DFT results

| compound | space group | case | theory | result | measured |
|---|---|---|---|---|---|
| Heusler YAu2In | - | - | DFT (PBEsol) | crystallographic density Dx 12.18 g/cm³; mean NN distance 2.980 angstrom; cell parameter a 6.882 angstrom; mean Au-site bond distance (CN = 8) 2.980 angstrom | a = 6.893 Å |
| CaHgZnTe3 | P3m1, No. 156 | - | DFT (PBEsol) | crystallographic density Dx 5.508 g/cm³; mean NN distance 2.762 angstrom; cell parameter a 4.529 angstrom; lattice parameter c 11.69 angstrom; mean Ca-site bond distance (CN = 4) 2.989 angstrom | - |
| BaSr | P4/mmm, No. 123 | - | r2SCAN meta-GGA | crystallographic density Dx 3.014 g/cm³; mean NN distance 4.434 angstrom; mean Sr–neighbor distance (12 nearest neighbors) 4.442 angstrom; mean Ba–neighbor distance (12 nearest neighbors) 4.442 angstrom | - |
| TiAgCu2 | I-4m2, No. 119 | - | DFT (PBEsol) | crystallographic density Dx 8.461 g/cm³; mean NN distance 2.666 angstrom; cell parameter a 3.917 angstrom; lattice parameter c 7.237 angstrom; mean Cu-site bond distance (CN = 12) 2.701 angstrom | - |
| zinc-blende ZnS | - | (001) in-plane biaxial strain of -3% | DFT (PBEsol) | crystallographic density Dx 4.334 g/cm³; mean NN distance 2.300 angstrom; minimum first-shell distance around S 2.300 angstrom; maximum first-shell S–neighbour separation r_max 2.300 angstrom | unstrained ZnS (β, F-43m): density 4.09 g/cm³ (300 K) |
| lithium nitrate | R-3c, No. 167 | - | DFT (PBEsol) | crystallographic density Dx 2.424 g/cm³; mean NN distance 1.435 angstrom; cell parameter a 4.688 angstrom; lattice parameter c 14.89 angstrom; mean Li-site bond distance (CN = 6) 2.132 angstrom | density 2.38 g/cm³ (hexagonal), a = 4.68, c = 15.23 Å (G0_1 type) |
| L21 NbFe2Al | - | - | DFT (PBEsol) | crystallographic density Dx 7.691 g/cm³; mean NN distance 2.532 angstrom; cell parameter a 5.848 angstrom; mean Fe-site bond distance (CN = 8) 2.532 angstrom | - |
| BN | F-43m | -3% uniaxial strain along [110] | DFT (PBEsol) | crystallographic density Dx 3.596 g/cm³; mean NN distance 1.537 angstrom; minimum first-shell distance around B 1.537 angstrom; maximum first-shell B–neighbour separation r_max 1.563 angstrom; mean ε_trans 0.328 % | unstrained BN (c-BN, F-43m): density 3.487 g/cm³ (298 K) |
| CaNi2Si2 | I4/mmm | - | DFT (PBEsol) | crystallographic density Dx 4.768 g/cm³; mean NN distance 2.435 angstrom; cell parameter a 3.937 angstrom; lattice parameter c 9.604 angstrom; mean Ca-site bond distance (CN = 18) 3.130 angstrom | a = 3.987, c = 9.672 Å (diffraction) |
| Ni3Sn-type La3Al | P63/mmc | - | r2SCAN meta-GGA | crystallographic density Dx 5.957 g/cm³; mean NN distance 3.292 angstrom; cell parameter a 7.252 angstrom; lattice parameter c 5.431 angstrom; mean La-site bond distance (CN = 12) 3.550 angstrom | density 5.971 g/cm³ (hexagonal, X-ray density), a = 7.195, c = 5.503 Å (hexagonal, CdMg3 type) |
| KTlO2 | R-3m, No. 166 | - | DFT (PBEsol) | crystallographic density Dx 7.318 g/cm³; mean NN distance 2.420 angstrom; cell parameter a 3.449 angstrom; lattice parameter c 18.20 angstrom; mean K-site bond distance (CN = 6) 2.708 angstrom | a = 3.427 Å (CsCl2I type) |
| CrMo3 | Fm-3m | - | DFT (PBEsol) | crystallographic density Dx 9.823 g/cm³; mean NN distance 2.652 angstrom; cell parameter a 6.125 angstrom; mean Cr–neighbor distance (8 nearest neighbors) 2.652 angstrom; mean Mo–neighbor distance (8 nearest neighbors) 2.652 angstrom | - |
| α-Sn | Fd-3m | +0.8% biaxial strain in the (110) plane | r2SCAN meta-GGA | crystallographic density Dx 5.505 g/cm³; mean NN distance 2.850 angstrom; minimum first-shell distance around Sn 2.850 angstrom; maximum first-shell Sn–neighbour separation r_max 2.859 angstrom; out-of-plane strain normal to (110) -0.501 % | unstrained Sn (gray tin, Fd-3m): density 5.75 g/cm³ |
| antifluorite distrontium silicide | - | - | DFT (PBEsol) | crystallographic density Dx 3.141 g/cm³; mean NN distance 3.268 angstrom; cell parameter a 7.548 angstrom; mean Sr-site bond distance (CN = 4) 3.268 angstrom | - |
| rock-salt GeS | Fm-3m | - | r2SCAN meta-GGA | crystallographic density Dx 4.442 g/cm³; mean NN distance 2.695 angstrom; cell parameter a 5.389 angstrom; mean Ge-site bond distance (CN = 6) 2.695 angstrom | GeS (amorphous): density 3.31 g/cm³ |
| Ba4S3O | Pm-3m | - | DFT (PBEsol) | crystallographic density Dx 4.654 g/cm³; mean NN distance 3.090 angstrom; cell parameter a 6.180 angstrom; mean S–neighbor distance (6 nearest neighbors) 3.090 angstrom; mean O–neighbor distance (6 nearest neighbors) 3.090 angstrom | - |
| zinc metasilicate | R-3c, No. 167 | - | DFT (PBEsol) | crystallographic density Dx 4.431 g/cm³; mean NN distance 1.696 angstrom; cell parameter a 5.028 angstrom; lattice parameter c 14.53 angstrom; mean Si-site bond distance (CN = 3) 1.595 angstrom | ZnSiO3 (amorphous): density 3.86 g/cm³ (glass) |
| Rb3KCl4 | Pm-3m | - | DFT (PBEsol) | crystallographic density Dx 2.668 g/cm³; mean NN distance 3.240 angstrom; cell parameter a 6.481 angstrom; mean K–neighbor distance (6 nearest neighbors) 3.240 angstrom; mean Rb–neighbor distance (6 nearest neighbors) 3.240 angstrom | - |
| B1 lead(II) telluride | - | (001) in-plane biaxial strain of +2.25% | DFT (PBEsol) | crystallographic density Dx 7.967 g/cm³; mean NN distance 3.216 angstrom; minimum first-shell distance around Te 3.216 angstrom; maximum first-shell Te–neighbour separation r_max 3.294 angstrom; out-of-plane strain normal to (001) -0.150 % | unstrained PbTe (Fm-3m): density 8.1 g/cm³ |
| rhombohedral AgBiSe2 | R-3m | - | DFT (PBEsol) | crystallographic density Dx 8.299 g/cm³; mean NN distance 2.842 angstrom; cell parameter a 4.132 angstrom; lattice parameter c 19.28 angstrom; mean Se-site bond distance (CN = 6) 2.878 angstrom | a = 4.165, c = 19.793 Å (diffraction); AgBiSe2 (P-3m1): density 7.95 g/cm³ (300 K, X-ray density) |
| TiGa2 | I4/mmm, No. 139 | - | r2SCAN meta-GGA | crystallographic density Dx 6.489 g/cm³; mean NN distance 2.758 angstrom; cell parameter a 2.991 angstrom; lattice parameter c 10.72 angstrom; mean Ga-site bond distance (CN = 12) 2.846 angstrom | - |
| Zr2RuN | P6_3/mmc, No. 194 | - | DFT (PBEsol) | crystallographic density Dx 8.364 g/cm³; mean NN distance 2.388 angstrom; cell parameter a 3.169 angstrom; lattice parameter c 13.58 angstrom; mean N-site bond distance (CN = 6) 2.266 angstrom | - |
| Cs4ICl3 | Im-3m, No. 229 | - | DFT (PBEsol) | crystallographic density Dx 4.260 g/cm³; mean NN distance 3.645 angstrom; cell parameter a 8.417 angstrom; mean Cl–neighbor distance (8 nearest neighbors) 3.645 angstrom; mean I–neighbor distance (8 nearest neighbors) 3.645 angstrom | - |
| Hf4CN3 | Pm-3m, No. 221 | - | DFT (PBEsol) | crystallographic density Dx 13.76 g/cm³; mean NN distance 2.263 angstrom; cell parameter a 4.525 angstrom; mean C–neighbor distance (6 nearest neighbors) 2.263 angstrom; mean N–neighbor distance (6 nearest neighbors) 2.263 angstrom | - |